1. InVO4 (indium orthovanadate) (I41/a, tetragonal): MACE-MPA-0 (machine-learned potential) (remark: without LO-TO splitting) top optical phonon 790 cm-1; vs experiment: InVO4 (Cmcm): highest zone-centre phonon 918 cm⁻¹ (Raman)
2. LiIn3 (I4/mmm, tetragonal): HSE lowest optical phonon at the zone centre (negative if imaginary) 60.09 cm⁻¹
3. YNi3Zn2 (Cmmm, orthorhombic): r2SCAN-L density of states within about 0.2 eV of the Fermi level 0.663 states/eV per atom
4. A15 Cr3Pt: GGA-PBEsol density of states within about 0.2 eV of the Fermi level 1.473 states/eV per atom
5. CaMgLaGa (F-43m, cubic): OFR2 density of states within about 0.2 eV of the Fermi level 0.525 states/eV per atom, mean Fermi velocity 3.805 10⁵ m/s
6. ScTiCu (P4/nmm, tetragonal): HISS density of states within about 0.2 eV of the Fermi level 0.899 states/eV per atom
7. ScBrI2 (C2/m, monoclinic): rVV10 volume 35.1 Å³/atom
8. WRuCoIr (Pmmm): HSE (remark: doubtful: the cells may be in different spin or electronic states, so their differences needn't come from the stated change) energy of formation 0.00 eV/atom
9. Pb3Zr2SnO9 (P3m1): r²SCAN hole mass (harmonic mean over directions) 0.961 m_e
10. CsAgBr2 (P4/mmm, tetragonal): r²SCAN density 4.451 g/cm³, mean distance to the nearest neighbour 3.330 Å, mean distance from Ag to its 6 nearest neighbours 3.343 Å, mean distance from Cs to its 6 nearest neighbours 3.343 Å
11. Li3UO4 (I4/mmm, tetragonal): GGA-PBEsol energy of formation -2.59 eV/atom
12. MnAl4 (Im-3m): HSE computed band gap 0.00 eV
13. SrHfN2 (P4/nmm): mBEEF volume 16.5 Å³/atom
14. SnSe2 (tin(IV) selenide) (R-3m, rhombohedral): BEEF-vdW lowest optical phonon at the zone centre (negative if imaginary) 101.5 cm⁻¹
15. LiCd2InTe2Se2 (Fmm2, orthorhombic): AM05 mean electron mass 0.13 m_e
16. PtAlSn (F-43m): HSE elastic constant C44 42.81 GPa, Poisson's ratio (Hill average) 0.366, longitudinal speed of sound in a polycrystal 4.364 km/s, transverse speed of sound in a polycrystal 2.003 km/s, elastic Debye temperature 250.0 K
17. Sc2Ag3 (I4/mmm, tetragonal), at 2.5 GPa: HSE computed band gap 0.00 eV
18. Ti3WAl4 (C2, monoclinic): MACE-MPA-0 (machine-learned potential) energy of formation -0.28 eV/atom
19. SrAl2SnO6 (R-3): r2SCAN+D3(BJ) mean electron mass 0.44 m_e
20. BaSrPt2Ge6 (Amm2, orthorhombic): r²SCAN volume 21.1 Å³/atom
21. Li2RuIn (F-43m, cubic): HSE12 bulk modulus 83 GPa
22. InZrCu4 (F-43m): r2SCAN+rVV10 density of states within about 0.2 eV of the Fermi level 0.569 states/eV per atom
23. VCo3Ga2 (P4/mmm): HSEsol density of states within about 0.2 eV of the Fermi level 0.358 states/eV per atom, shear modulus (Hill average) 92.89 GPa, Young's modulus (Hill average) 246.8 GPa, elastic constant C11 310.2 GPa, elastic constant C12 223.7 GPa, elastic constant C13 181.7 GPa
24. V2MoIr (Fm-3m, cubic): r2SCAN+SOC energy of formation -0.41 eV/atom